Crystal	Space group	Theory	Remark	Volume [Å³ per atom]	measured
AgZnPSO$_{3}$	P1, No. 1	r2SCAN	-	16.0	-
Sn$_{4}$GeSe$_{5}$	I4, No. 79	r2SCAN	-	26.8	-
MnTe$_{2}$	P-3m1, No. 164	LDA	doubtful	22.7	MnTe2 (Pa-3): volume 27.89 Å³/atom (diffraction)
RaMgSbH	P3m1, No. 156	r2SCAN	-	27.4	-
Ti3Co2Al	P4/mmm	MACE-MPA-0 (machine-learned potential)	-	14.3	-
Al$_{5}$AsP$_{3}$Sb	Cm, No. 8	r2SCAN	-	22.5	-
Sr$_{2}$WO$_{4}$	Fmmm, No. 69	r2SCAN	-	14.2	-
La$_{3}$Pt$_{4}$Ga$_{4}$	Immm, No. 71	PBEsol	-	20.6	-
TiNb$_{2}$	I4/mmm, No. 139	r2SCAN+SOC	-	17.7	-
GaIn3P3As	Pm	MACE-MPA-0+D3(BJ) (machine-learned potential)	-	25.1	-
Sb$_{2}$SeS$_{3}$	Cm, No. 8	rVV10	-	25.6	-
Cs$_{2}$TaBr$_{4}$I$_{2}$	I4/mmm, No. 139	PBEsol	-	36.2	-
CuAg$_{3}$Bi$_{2}$O$_{8}$	P-1, No. 2	PBEsol	-	12.7	-
YTaN$_{2}$O	Pmc2$_{1}$, No. 26	MACE-MPA-0 (machine-learned potential)	-	13.2	-
CaIrGa$_{6}$	P4/mmm, No. 123	r2SCAN	-	18.7	-
Pt$_{5}$PdNi$_{6}$	Immm, No. 71	PET-OMat-S (machine-learned potential)	-	13.3	-